| crystal | space group | system | method | remark | result | observed |
|---|---|---|---|---|---|---|
| AsF2OSbSr2Ti2(1 0 0) slab | I4mm, #107 | 4.0 Å thick layer | DFT-HSE06 | - | electron affinity χ 3.0 eV | - |
| Co2HfNiSi5 | P3m1, #156 | - | r2SCAN+rVV10 | - | electronic density of states near the Fermi level (within about 0.4 eV) 0.350 states/eV per atom | - |
| hexagonal gadolinium oxysulfide(11-20) slab | P-3m1, #164 | 7.6 Å thick layer | GAM | doubtful: it includes the strain energy of another functional's geometry | specific surface energy 1.0 J m-2 | - |
| C4TaTiWZr | Cm, #8 | - | DFT-PBEsol | - | compression modulus 305 GPa | - |
| CsLaTe2 | P63/mmc, #194 | - | DFT-r2SCAN | - | calculated maximum gap around the Fermi energy 2.045 eV; calculated E_gap (HOMO-LUMO) 2.045 eV | - |
| AlCu8InLa2 | Immm, #71 | - | DFT-r2SCAN | - | volume per atom 17 Å³ per atom | - |
| AgCl6K2V(10-10) slab | P-3m1, #164 | 11.9 Å thick layer | DFT-r2SCAN | - | average nearest-neighbor distance 2.588 Å; film thickness t from the outermost nuclear positions 9.962 Å; minimum atomic pair distance r_min 2.385 Å | - |
| AlCo6Mo | P-6m2, #187 | - | SOGGA | - | electronic density of states near the Fermi level (within about 0.4 eV) 1.235 states/eV per atom; spin polarization P close to the Fermi level -35.44 %; maximum spin magnetic moment on a single atom 0.989 μB | - |
| HfTi6SiC4 | P-6m2 | - | DFT-HSE06 | - | electronic density of states near the Fermi level (within about 0.4 eV) 0.327 states/eV per atom | - |
| GeHgSe(0 1 0) slab | P21/m, #11 | 4.0 Å thick layer | DFT-HSE06 | doubtful: it includes the strain energy of another functional's geometry | specific surface energy 0.1 J m-2 | - |
| Mo2Se4Te2W | Cm, #8 | free-standing 2D crystal, 2L | rev-vdW-DF2 | doubtful | hole eff. mass (directional harmonic avg.) 0.671 m0 | - |
| S5TeZn6(1 0 0) slab | C2, #5 | 5.8 Å thick layer | HISS | - | calculated direct band gap 3.293 eV | - |
| beta-silicon nitride | - | Ir at the Si position (IrSi), site fraction 1/18 | DFT-PBEsol | - | substitution energy E_sub 7.5 eV | - |
| Ga2In2Se3Te | - | neutral Se vacancy (VSe) (site 2 of 3) in a sheet, 32-atom supercell | HISS+SOC | doubtful | valence band maximum below the vacuum level 6.0 eV | - |
| Mn4VPtC2 | Immm | - | AM05 | doubtful: it includes the strain energy of another functional's geometry | heat of formation -0.3 eV/atom | - |
| Al3MgRh4 | P4/mmm, #123 | neutral antisite Rh on the Al sublattice (RhAl) (site 2 of 3), vs. pure elements, 32 atoms/cell | PET-OMAD-S (machine-learned potential) | - | defect formation enthalpy ΔHf 3.3 eV | - |
| GeNbPt | P-6m2, #187 | - | DFT-r2SCAN | - | calculated band-gap energy 0.0 eV | GeNbPt (Pnma): band gap 0 eV (metallic, no gap) |
| Co3CuNb2(0 1 0) slab | Ama2, #40 | 12.3 Å thick layer | DFT-r2SCAN | - | electronic density of states near the Fermi level (within about 0.2 eV) 0.782 states/eV per atom; spin polarization P close to the Fermi level -5.87 %; maximum spin magnetic moment on a single atom 2.001 μB | - |
| InNa5S4 | P21/m, #11 | - | DFT-r2SCAN | - | volume per atom 23 Å³ per atom | - |
| Y2NiF8 | C2/m | - | SOGGA | - | maximum spin magnetic moment on a single atom 1.693 μB | - |
| V3Al2C | P4132 | - | DFT-r2SCAN | - | unit-cell parameter a 6.639 Å | - |
| ferroelectric LiNbO3 | R3c | Cr substituting for Nb, 1 in 8 | GAM | - | substitution energy E_sub 4.3 eV | - |
| RuOsTe4 | P2/m | - | r2SCAN+SOC | - | hole eff. mass (directional harmonic avg.) 0.381 m0 | - |
| Ag8In | I4/mmm | (001) surface, 6.2 Å film | DFT-r2SCAN | doubtful | electronic density of states near the Fermi level (within about 0.2 eV) 0.290 states/eV per atom | - |